Simulation summary

We ran BEEF-vdW on ordered Al3Mo0.5W0.5Co2 (I4/mmm) (remark: doubtful) and found that its lowest optical phonon at the zone centre (negative if imaginary) is 104.5 cm⁻¹.
When CsH2I (Pmmn) is calculated with optB88-vdW, the volume is 30.3 Å³/atom.
When Sc2Rb2F4BrCl3 (I4mm) is calculated with DFT (PBEsol), the hole mass (harmonic mean over directions) is 1.848 m_e, the shear modulus (Hill average) is 22.71 GPa, the Young's modulus (Hill average) is 57.99 GPa, the highest zone-centre vibration of the computed cell is 566.4 cm⁻¹, the energy of mixing from RbScF2Cl2 and RbScF2Br2 in the P4/mmm structure is 1.885 meV/atom and the Poisson's ratio (Hill average) is 0.277.
When InPt6Ge (I-42m) is calculated with DFT (PBEsol), the density of states within about 0.2 eV of the Fermi level is 0.512 states/eV per atom.
We ran AM05 on MoCs2Br6 (Fm-3m) and found that its volume is 33.4 Å³/atom.
We ran LAK on Cu3Au-type Mn3Ge (+2% (001) biaxial strain, out-of-plane dimension fixed) and found that its density of states within about 0.2 eV of the Fermi level is 0.960 states/eV per atom, its mean Fermi velocity is 3.792 10⁵ m/s, its spin polarisation near the Fermi level is -62.80 % and its largest spin moment on one atom is 3.988 μB. When unstrained Mn3Ge (Pm-3m) is measured, the ordered moment is 0.87 μB (powder, for Mn, saturation magnetisation per Mn).
When NiCoLa2O6 (R-3) (applied [11-20]–[1-100] shear of +2.4%) is calculated with HSE06 hybrid DFT, the largest spin moment on one atom is 1.576 μB.
When CrTa3 (P4/mmm) is calculated with DFT (PBEsol), the elastic Debye temperature is 263.3 K.